First-principles data

We ran SevenNet-l3i5 (machine-learned potential) on InGa2AlS6 (R3) and found that its formation enthalpy is -0.61 eV per atom.

When PbCaHfSnO6 (F-43m) is calculated with vdW-DF-C09, the atomic volume is 13.7 Å³/atom.

When Nb2S5 (Pmmn, no. 59) (under 4 GPa pressure) is calculated with PET-OMat-S (machine-learned potential), the H − H(I4/mmm) is -384.9 meV atom⁻¹.

We ran PBEsol on Ni4Fe3Mn3 (P4/mmm, no. 123) (under uniaxial strain of +2.4% in the [110] direction) (remark: doubtful) and found that its density of states within about 0.2 eV of the Fermi energy is 1.178 states/eV per atom, its DOS spin polarization near EF is 32.17 %, its highest spin magnetic moment among all atomic sites is 2.489 μ_B, its strain energy per atom is 3.472 meV atom⁻¹ and its σ (uniaxial, tension positive) is 4.374 GPa.

When ordered ZrS1.5Se0.5 (P3m1, no. 156) is calculated with LDA, the atomic volume is 21.7 Å³/atom.

We ran r2SCAN on NaTi2V6O13 (P1) and found that its theoretical k-mesh bandgap (can be wider than the actual bandgap, values under 0.1 eV given as 0) is 0.30 eV.

When GaInO3 (C2/m) is calculated with PBE0@PBE, the theoretical smallest direct gap is 3.748 eV. In experiments on it, the band gap is 3.3 eV (β-Ga2O3 type, approximate).

When Bi4MnRuBa2 (I-4m2, no. 119) (+1.5% biaxial strain parallel to (001)) is calculated with PBE (remark: doubtful), the unit cell dimension a is 4.673 Å, the lattice parameter c is 23.16 Å, the crystallographic density Dx is 8.319 g cm⁻³, the average nearest-neighbor distance is 3.085 Å, the minimum distance from Bi to its nearest neighbors is 2.697 Å and the largest Bi–ligand distance in the first coordination shell is 3.304 Å.

When ordered Sn0.25Si0.75C (P3m1, no. 156) (+1.5% biaxial strain parallel to (0001)) is calculated with LDA, the strain energy per atom is 7.683 meV atom⁻¹ and the mean biaxial stress (tension positive) is 7.193 GPa.

When Nb4Li2O11 (C2/m, no. 12) (under 3 GPa pressure) is calculated with PBE+D3(BJ), the unit cell dimension a is 15.19 Å, the cell parameter along the b axis is 3.728 Å, the lattice parameter c is 9.132 Å, the crystallographic density Dx is 4.345 g cm⁻³, the average nearest-neighbor distance is 1.834 Å and the minimum distance from Nb to its nearest neighbors is 1.732 Å.

When InBr (Cmcm, no. 63) (uniaxial ε_[100] = +2%, ε⊥ = 0) is calculated with GW (G₀W₀@PBE), the theoretical smallest direct gap is 2.138 eV. As measured, unstrained InBr (Cmcm) has a smallest direct gap of 2.33 eV (2 K, polarised reflection).

When 3R-MoS2 (R3m, no. 160) is calculated with PBE+D3(BJ), the electron effective mass is 0.62 mₑ. Experiment gives MoS2 (P63/mmc) an electron mass of 0.85 m_e (approximate, electron-doped surface layer, density of order 1e13 cm-2, ARPES).

When VTe (Cmcm, no. 63) is calculated with MACE-MPA-0 (machine-learned potential), the atomic volume is 22.0 Å³/atom. In the lab, VTe (P63/mmc) shows a volume of 20.61 Å³/atom (diffraction).

When β-cristobalite SiO2 (Fd-3m, no. 227) (under uniaxial strain of -2.4% in the [111] direction) is calculated with HSE06@PBE, the theoretical band gap is 7.13 eV. In the lab, unstrained SiO2 (phase not stated) shows a band gap of 9.0 eV (indirect).

We ran HSE06 on HgPbS2 (P-4m2, no. 115) and found that its theoretical smallest direct gap is 1.667 eV.

When ordered AlP0.25As0.75 (P-43m, no. 215) (uniaxial ε_[001] = +2%, ε⊥ = 0) is calculated with PBEsol, the frequency of the lowest Γ-point optical mode (negative values denote imaginary frequencies) is 97.33 cm-1.

We ran HSE06@PBE on ordered In0.5Al1.5O3 (Cm, no. 8) (+2.4% biaxial strain parallel to (010)) and found that its theoretical band gap is 4.74 eV.

We ran PBEsol on PbSb2O6-type CaSb2O6 (+2.4% biaxial strain parallel to (10-10)) and found that its electron effective mass is 0.39 mₑ.

When TiPdSn (F-43m) (on the lattice of HfPdSn) is calculated with HSE06, the theoretical band gap is 0.74 eV.

We ran PBE on Fe (I4/mmm, no. 139) (+2% biaxial strain parallel to (001)) and found that its (001) out-of-plane strain is -1.540 %.

We ran PBE+U on BVO4 (Cmmm, no. 65) and found that its harmonic mean of the directional hole effective masses is 2.730 mₑ.

We ran PBE0@PBE on InTeCl (P6_3mc, no. 186) and found that its theoretical smallest direct gap is 2.116 eV.

When HfVSi2 (Pmmm, no. 47) is calculated with PET-MAD-S 1.6 (machine-learned potential) (remark: without LO-TO splitting), the highest-frequency Γ mode without LO–TO splitting is 396 cm-1.

We ran LDA on Ni2Ir3Ge2Si3 (Cmmm, no. 65) (remark: doubtful: it includes the strain energy of another functional's geometry) and found that its formation enthalpy is -0.33 eV per atom.